DFT-LDA run on ZrNb₂Mo (space group P4/mmm, tetragonal) finished: atomic volume = 17.4 A^3/atom
HISS run on SrAg₅ (space group F4̄3m, cubic) finished: atomic volume = 21.6 A^3/atom [measured: SrAg5 (P6/mmm): volume 21.47 Å³/atom (diffraction)]
DFT (PBEsol) run on BaK₂SnS₂Se₂ (space group C2, monoclinic) finished: atomic volume = 33.1 A^3/atom
DFT (PBEsol) run on Pd4S (space group P-421c) finished: atomic volume = 14.4 A^3/atom
HSE06 hybrid DFT run on SrRhGa (space group P4/nmm, tetragonal) finished: atomic volume = 24.3 A^3/atom
DFT-LDA run on Al2PSb (space group R3m) finished: atomic volume = 24.2 A^3/atom
DFT (PBEsol) run on ordered Cd₀.₇₅Zn₀.₂₅Te₀.₇₅S₀.₂₅ (space group Pmm2, orthorhombic), uniaxially strained by -1% along [001] finished: atomic volume = 29.8 A^3/atom
HSE06 hybrid DFT run on ZrAgZn (space group P6̄m2, hexagonal) finished: atomic volume = 18.0 A^3/atom
r2SCAN meta-GGA run on Mg6InSn (space group P-6m2) finished: atomic volume = 22.2 A^3/atom
MACE-MPA-0 (machine-learned potential) run on Y₆InBiCO (space group F4̄3m, cubic) finished: atomic volume = 22.9 A^3/atom
r2SCAN meta-GGA run on Mo₂RhIr (space group Pmmm, orthorhombic) finished: atomic volume = 14.7 A^3/atom
SOGGA run on RuAuF6 (space group R-3) (remark: not the ground state) finished: atomic volume = 14.3 A^3/atom
HSE06 hybrid DFT run on Ca₂Pt₃Cu (space group R3̄m, rhombohedral) finished: atomic volume = 18.2 A^3/atom
BEEF-vdW run on GeO2 (space group Pa-3) finished: atomic volume = 9.1 A^3/atom [measured: GeO2 (P42/mnm): volume 9.22 Å³/atom (diffraction)]
HSE06 hybrid DFT run on iron orthotantalate (space group F222, orthorhombic) finished: atomic volume = 12.3 A^3/atom
DFT-LDA run on In₃AsS₂Se₄ (space group Cm, monoclinic) finished: atomic volume = 22.8 A^3/atom
PET-OMat-S (machine-learned potential) run on Hf₄CN₃ (space group I4/mmm, tetragonal) finished: atomic volume = 11.9 A^3/atom
HISS run on Mo₃N (space group P6̄m2, hexagonal) finished: atomic volume = 12.8 A^3/atom
HSE06 hybrid DFT run on IrSnTe₄ (space group C2/m, monoclinic), uniaxially strained by +3% along [001] finished: atomic volume = 28.2 A^3/atom
HSE06 hybrid DFT run on BaPt2Zn3 (space group P6/mmm) finished: atomic volume = 19.8 A^3/atom
PET-MAD-S 1.6 (machine-learned potential) run on CsAuF6 (space group R-3m), -0.5% biaxial strain in the (0001) plane finished: atomic volume = 18.5 A^3/atom
DFT (PBEsol) run on ZrSnTaSe₄Te₂ (space group Cm, monoclinic) finished: atomic volume = 26.4 A^3/atom
vdW-DF-cx run on LiMgLaPd2 (space group I-4m2), +1.6% uniaxial strain along [100] finished: atomic volume = 20.3 A^3/atom
rSCAN run on AgCuZnSiTe₄ (space group I4̄, tetragonal) finished: atomic volume = 28.2 A^3/atom
BLYP run on Mg₆CuAg (space group I4/mmm, tetragonal) finished: atomic volume = 20.5 A^3/atom
PBEsol0 run on ordered K₂S₀.₅Te₀.₅ (space group R3̄m, rhombohedral) finished: atomic volume = 38.3 A^3/atom
HSE06 hybrid DFT run on AgCuSn₂ (space group P4/mmm, tetragonal) finished: atomic volume = 20.4 A^3/atom
r²SCAN+rVV10 run on ordered Mg₀.₂Hg₀.₈S (space group R3m, rhombohedral) finished: atomic volume = 25.0 A^3/atom
CHGNet 0.3.0 (machine-learned potential) run on magnesium carbodiimide (space group R3̄m, rhombohedral), uniaxially strained by -1% along [0001] finished: atomic volume = 11.3 A^3/atom
DFT (PBEsol) run on Ti₃MoWAl (space group I4/mmm, tetragonal) finished: atomic volume = 15.7 A^3/atom
HSE06 hybrid DFT run on ordered BaZn₀.₅Cd₀.₅ (space group Fm3̄m, cubic) finished: atomic volume = 37.3 A^3/atom
PET-OMAD-S (machine-learned potential) run on Au₃Ge (space group Pm3̄m, cubic) finished: atomic volume = 17.3 A^3/atom